Simulation summary

| compound | symmetry | system | functional | remark | result | lab value |
|---|---|---|---|---|---|---|
| NbSi₅CGe₅ | No. 156 | - | GGA-PBEsol | - | atomic volume 19.7 Å³/atom | - |
| In2Ga2AlSb5 | C2221 | -0.5% biaxial strain in the (001) plane | GGA-PBEsol | - | atomic volume 30.9 Å³/atom | - |
| InSeBr | P63mc | - | PET-OMAD-S+D3(BJ) (machine-learned potential) | doubtful: the cell is unstable against strain in DFT | K_0 31 GPa | - |
| PbSnZn₂As₂Sb₂ | No. 1 | - | PET-OMAD-S (machine-learned potential) | - | formation enthalpy 0.02 eV per atom | - |
| Al₃Ni₂CoRu₂ | No. 160 | under uniaxial strain of +3% in the [11̄00] direction | HSE | - | calculated VBM–CBM gap 0.00 eV | - |
| LaLu5IrTe2 | Amm2 | - | GGA-PBEsol | - | atomic volume 25.1 Å³/atom | - |
| PdCr₃ | No. 223 | - | r2SCAN+SOC | - | calculated VBM–CBM gap 0.00 eV | - |
| CoMoWTi | No. 44 | - | r2SCAN+rVV10 | - | magnetic moment per atom 0.39 μB/atom | - |
| cubic indium mononitride | - | at p = 10 GPa | GFN1-xTB (tight binding) | - | atomic volume 15.7 Å³/atom | InN (P63mc) at ambient pressure: volume 15.39 Å³/atom (diffraction) |
| moganite (silicon(IV) oxide) | - | biaxially strained by -0.8% in the (010) plane | r²SCAN | - | atomic volume 12.4 Å³/atom | unstrained SiO2 (C2/c): volume 12.67 Å³/atom (298 K, diffraction) |
| MnFe5GeGa | Amm2 | - | GGA-PBEsol | - | maximum first-shell bond length around iron 2.647 angstrom | - |
| FePSe | No. 71 | - | r²SCAN | - | electronic DOS in a window of about ±0.2 eV centered on the Fermi energy 0.592 states/eV per atom; electron spin polarization in an energy window around E_F -11.15 %; maximum local spin moment 1.959 μB | - |
| Cd₂CaS₃ | No. 12 | - | PET-OMat-S (machine-learned potential) | without LO-TO splitting | top zone-centre optical mode 263 cm-1 | - |
| IrPd5 | C2/m | - | GGA-PBEsol | - | average of the 12 shortest interatomic distances from the Pd site 2.736 angstrom | - |
| PbCs₂F₂Br₄ | No. 139 | with the lattice vectors of Cs₂PbF₂Cl₄ | r²SCAN | - | electron effective mass 0.37 m0 | - |
| Ca₂Cs₄Cl₄IBr₃ | No. 38 | under uniaxial strain of +1% in the [010] direction | GGA-PBEsol | doubtful | harmonic average of the effective mass of holes over crystal directions 1.558 m0 | - |
| Sc₃Y₃AsTe₅ | No. 8 | - | WC | - | electronic DOS in a window of about ±0.4 eV centered on the Fermi energy 0.536 states/eV per atom | - |
| RuLaSr₂O₆ | No. 2 | with the lattice vectors of Ba₂LaRuO₆ | HSE | - | magnetic moment per atom 0.30 μB/atom | - |
| W2TiMoTe8 | P3m1 | -1.6% uniaxial strain along [1-100] | r2SCAN+rVV10 | - | average strain perpendicular to the loading direction 0.397 % | - |
| Cu₃Pt₂ | No. 139 | - | PET-MAD-S 1.6 (machine-learned potential) | - | K_0 180 GPa | - |
| Cd3PbSe4 | Pm-3m | - | MS1 | - | atomic volume 24.7 Å³/atom | - |
| TaY₆O₁₂ | No. 148 | - | MACE-MPA-0 (machine-learned potential) | - | G_VRH 64.83 GPa; VRH Young's modulus 169.0 GPa; elastic modulus C11 228.7 GPa; elastic modulus C12 104.2 GPa; elastic modulus C13 93.46 GPa; elastic modulus C33 248.1 GPa | - |
| Cr₃ZrHf₂N₆ | No. 189 | with the lattice vectors of Hf₂ZrMo₃N₆ | r²SCAN | doubtful: the average over energy may be far from the value at the Fermi level itself, and can even change the other way | electronic DOS in a window of about ±0.4 eV centered on the Fermi energy 0.716 states/eV per atom | - |
| Hf3CoNi2Si3 | P3m1 | - | r²SCAN | doubtful: the average over energy may be far from the value at the Fermi level itself, and can even change the other way | electronic DOS in a window of about ±0.2 eV centered on the Fermi energy 0.521 states/eV per atom | - |
| Sn₃Hf₂S₄Se₆ | No. 156 | - | B3LYP | - | calculated VBM–CBM gap 1.57 eV | - |
| tin(II) oxide (SnO) | No. 31 | - | r2SCAN+D3(BJ) | - | harmonic average of the effective mass of holes over crystal directions 0.722 m0 | - |
| dolomite-type MgCdC2O6 | R-3 | - | BLYP | - | calculated VBM–CBM gap 3.41 eV | - |
| MnVLaP₂ | No. 119 | - | SCAN+rVV10 | doubtful: it includes the strain energy of another functional's geometry | formation enthalpy -1.06 eV per atom | - |
| β-magnesium molybdate | - | biaxially strained by -1.5% in the (001) plane | HSE | - | maximum first-shell bond length around magnesium 2.171 angstrom; lattice strain Δd/d_0 of the (001) planes 0.947 % | - |
| TaBaP₂ | No. 166 | - | RPA@r2SCAN | - | formation enthalpy -0.86 eV per atom | - |
| Ga₈Ni₃CoY₄ | No. 8 | - | HSEsol | - | electronic DOS in a window of about ±0.4 eV centered on the Fermi energy 0.399 states/eV per atom | - |
| magnesium silicon nitride (MgSiN₂) | No. 8 | - | SevenNet-l3i5+D3(BJ) (machine-learned potential) | - | G_VRH 94.44 GPa; VRH Young's modulus 241.0 GPa; Voigt-Reuss-Hill Poisson ratio ν_VRH 0.276; longitudinal wave speed c_L in a polycrystal 9.870 km s⁻¹; speed of sound (shear waves, polycrystal) 5.489 km s⁻¹; elastic Debye temperature θ_D 827.2 K | MgSiN2 (Pna21): shear modulus 113 GPa (powder), Young's modulus 281 GPa (powder), Poisson's ratio 0.246 (powder), longitudinal speed of sound 10.33 km/s (polycrystal), transverse speed of sound 5.99 km/s (polycrystal), Debye temperature 900 K (polycrystal, from elastic constants) |